First-principles data

formula  space group  measured  theory  remark  result
Al<sub>2</sub>Ca<sub>3</sub>O<sub>12</sub>Si<sub>3</sub> garnet  -  formation enthalpy -6640 kJ/mol (grossular, 298.15 K)  HSE06+D3  -  heat of formation -3.27 eV atom⁻¹
tetragonal Br<sub>5</sub>CsPb<sub>2</sub>  I4/mcm  bulk modulus 11.5 GPa (tetragonal layered, high-pressure diffraction)  B3LYP, Reuss's bound, as under hydrostatic pressure  -  compression modulus 8 GPa
Cs<sub>2</sub>Hg<sub>3</sub>S<sub>4</sub>  Ibam  a = 6.278, b = 11.601, c = 14.431 Å (293 K, diffraction, on the paper's own axes)  r2SCAN meta-GGA  -  unit-cell edge length a 6.333 angstrom; b 11.778 angstrom; c lattice constant 14.536 angstrom
chalcopyrite AgGaTe<sub>2</sub>  -  volume 29.51 Å³/atom (diffraction)  OFR2  -  mean atomic volume 29.9 A^3/atom
skutterudite CoP<sub>3</sub>  -  bulk modulus 152 GPa (skutterudite)  r2SCAN0  -  compression modulus 160 GPa
CGeTi<sub>2</sub> MAX phase  -  bulk modulus 211 GPa (298 K, compression)  PET-MAD, Reuss's bound at 300 K, on a structure that the potential relaxed and DFT didn't  -  compression modulus 131 GPa
orthorhombic ZnSb  Pbca  volume 24.41 Å³/atom (diffraction)  BEEF-vdW  -  mean atomic volume 26.1 A^3/atom
Eu2W3O12  C2/c  -  B3LYP  -  theoretical energy gap 3.08 eV
α-CdO<sub>4</sub>S  -  formation enthalpy -933.2 kJ/mol (powder, standard thermochemical table)  DFT (PBEsol)  -  heat of formation -1.44 eV atom⁻¹
half-Heusler BiGdPd  -  band gap 0.08 eV (polycrystal, Arrhenius slope of high-temperature resistivity)  HSE06+D3  -  theoretical energy gap 0.36 eV
BeTe  F-43m  a = 5.627 Å (B3)  B3LYP  -  unit-cell edge length a 5.707 angstrom
zero-dimensional perovskite Br<sub>6</sub>Cs<sub>4</sub>Pb  -  -  rVV10  -  heat of formation -1.63 eV atom⁻¹
I<sub>4</sub>SeTl<sub>6</sub>  P4/mnc  formation enthalpy -609.7 kJ/mol (298 K, EMF)  B3LYP  it relaxed far from the starting structure  heat of formation -0.76 eV atom⁻¹
sapphire (Al<sub>2</sub>O<sub>3</sub>)  -  formation enthalpy -1675.7 kJ/mol (corundum, single crystal, 298.15 K, combustion calorimetry)  DFT (PBE)  -  heat of formation -2.98 eV atom⁻¹
Eu  Im-3m  -  r2SCAN+D3  -  mean atomic volume 41.9 A^3/atom
green phase BaCuEr<sub>2</sub>O<sub>5</sub>  -  a = 12.142, b = 5.646, c = 7.107 Å (diffraction, on the paper's own axes)  BLYP  -  unit-cell edge length a 12.278 angstrom; b 5.725 angstrom; c lattice constant 7.312 angstrom
stibnite S<sub>3</sub>Sb<sub>2</sub>  Pnma  -  RPBE  it relaxed far from the starting structure  highest zone-centre mode frequency (LO/TO splitting included) 344 1/cm
franklinite (Fe<sub>2</sub>O<sub>4</sub>Zn)  -  volume 10.74 Å³/atom (diffraction)  r2SCAN0  -  mean atomic volume 10.6 A^3/atom
euclase (AlBeHO<sub>5</sub>Si)  -  formation enthalpy -2533 kJ/mol (euclase, 298 K)  r2SCAN meta-GGA  -  heat of formation -2.79 eV atom⁻¹
BFeO<sub>4</sub>Pb  Pnma  -  BLYP, Reuss's bound, as under hydrostatic pressure  -  compression modulus 25 GPa
rock-salt YbSe  Fm-3m  formation enthalpy -443.9 kJ/mol (298 K, mean of second and third law, EuSe thermal functions used, Knudsen weight loss)  r2SCAN, corrected for spin-orbit coupling  -  heat of formation -2.24 eV atom⁻¹
PS<sub>4</sub>Tl<sub>3</sub>  Pnma  volume 26.53 Å³/atom (diffraction)  HSEsol  -  mean atomic volume 26.5 A^3/atom
HgIn2Te4  I-42m  a = 6.186, c = 12.37 Å (defect stannite)  vdW-DF2  -  unit-cell edge length a 6.514 angstrom; c lattice constant 13.321 angstrom
AuCu3-type Pd<sub>3</sub>Y  -  formation enthalpy -316 kJ/mol (direct synthesis calorimetry)  r2SCAN meta-GGA  -  heat of formation -0.88 eV atom⁻¹
NaCl-type SnTe  -  a = 6.28 Å (cubic)  HSEsol  -  unit-cell edge length a 6.285 angstrom
CuAl2-type NiZr<sub>2</sub>  -  bulk modulus 119 GPa (CuAl2 (C16) type, extrapolated to 0 K)  r2SCAN+rVV10  -  compression modulus 126 GPa
AgLaSb<sub>2</sub>  P4/nmm  -  optB86b-vdW  -  heat of formation -0.76 eV atom⁻¹
CaC2-type LuC2  I4/mmm  formation enthalpy -117 kJ/mol (298 K)  DFT (PBEsol)  -  heat of formation -0.17 eV atom⁻¹
AsSe<sub>2</sub>Tl  P2<sub>1</sub>/c  -  r2SCAN-L  -  theoretical energy gap 1.23 eV
ilmenite NiO<sub>3</sub>Ti  -  volume 10.11 Å³/atom (diffraction)  B3LYP  -  mean atomic volume 10.3 A^3/atom
bixbyite La<sub>2</sub>O<sub>3</sub>  -  volume 18.62 Å³/atom (diffraction)  SCAN  -  mean atomic volume 18.2 A^3/atom
α-Bi2O2(SeO3)  Aem2  volume 15.91 Å³/atom (293 K, diffraction)  revPBE  -  mean atomic volume 18.4 A^3/atom